First-principles data

formula; symmetry; system; method; remark; result; experiment
HgO3Zn2; P3m1, no. 156; -; MACE-MPA-0 (machine-learned potential); without LO-TO splitting; highest Γ-point phonon frequency 548 cm^-1; -
TiTa3Co8; P-4m2; -2% biaxial strain in the (001) plane; PBEsol; -; average volume per atom 11.8 Å^3/atom; -
ordered Mg0.5Zn0.5O; Pmc2_1, no. 26; -; PBEsol; -; K0 133 GPa; -
HfO4V; I-4m2, no. 119; magnetic ordering: ferromagnetic; LAK; -; maximum local spin moment 1.080 Bohr magnetons; -
Pt3SbSnZn3; Pmm2, no. 25; +0.75% equibiaxial strain in (100); PBE; -; "longest Sb–X distance (X = first-shell neighbor) 3.098 Å; strain along the (100) plane normal -1.087 %"; -
In2O5Zn2; P6_3/mmc, no. 194; -; PBE0@PBE; -; calculated energy gap 3.20 eV; In2O5Zn2 (phase not stated): band gap = 2.9 eV (3.6e+20 carriers per cm³)
SrCaRu2O6; P4/mmm; at 8 GPa; PBEsol; -; average volume per atom 11.3 Å^3/atom; -
SSeW; P-3m1, no. 164; +1.5% axial strain in the [11-20] direction; RPBE; -; calculated energy gap 0.74 eV; SSeW (P3m1): optical gap = 1.89 eV (film, 1 layer, 4 K, reflectance contrast and photoluminescence)
PbS; F-43m; -; HSE06; -; calculated lowest direct bandgap 1.806 eV; PbS (rocksalt, Fm-3m): smallest direct gap = 0.41 eV (300 K, direct)
OSeTa; Cmmm, no. 65; -; MACE-MPA-0 (machine-learned potential); -; ΔHf -1.57 eV per atom; -
ordered Mg0.5Zn0.5Se0.5Te0.5; Pmm2, no. 25; -; PBEsol+U; -; average volume per atom 27.1 Å^3/atom; -
ordered In0.5Al0.5P0.5Sb0.5; Pmm2, no. 25; +2% equibiaxial strain in (001), other strain components zero; HSE06; -; calculated lowest direct bandgap 0.618 eV; -